davanite (K2TiSi6O15): theory against experiment

Density. Calculations give 2.78 g/cm³ with r²SCAN. Experiment gives 2.76 g/cm³ (davanite).

Volume. Calculations give 13.29 Å³/atom with r²SCAN. Measurements give 13.22 Å³/atom (diffraction).